First-principles data

AgCuAl2S4 (I-4, tetragonal) by HSE06 => calculated band gap 3.04 eV
Li2Co3B2 (Pbam, orthorhombic) by r2SCAN => calculated band gap 0.00 eV
Ba3Al2N4 (Pnna, orthorhombic) by HSE06 => calculated band gap 2.59 eV
ZrGeTe4 (Cmc2_1, orthorhombic) by HSE06 => calculated band gap 0.75 eV [experimental value: band gap 0.5 eV (photoresponse onset)]
Sr5Si2N6 (P2_12_12_1, orthorhombic) by DD-r2SCANH with spin-orbit coupling => calculated band gap 3.43 eV
NaInTe2 (I4/mcm, tetragonal) by r2SCANh => calculated band gap 1.53 eV
K2C2 (potassium carbide) (I4_1/acd, tetragonal) by r2SCAN => calculated band gap 3.51 eV
AuZn5 (P-62m, hexagonal) by r2SCAN => calculated band gap 0.00 eV
Pb3CdSe4 (R-3m, rhombohedral) by HSE06 => calculated band gap 0.93 eV
LiSrBS3 (Pnma, orthorhombic) by an optimally tuned hybrid with spin-orbit coupling => calculated band gap 4.38 eV
MgHg2CdTe4 (I-42m, tetragonal) by HSE06+D3 => calculated band gap 1.24 eV
KSnO(AsO4) (Pna21) by HSE06 => calculated band gap 4.27 eV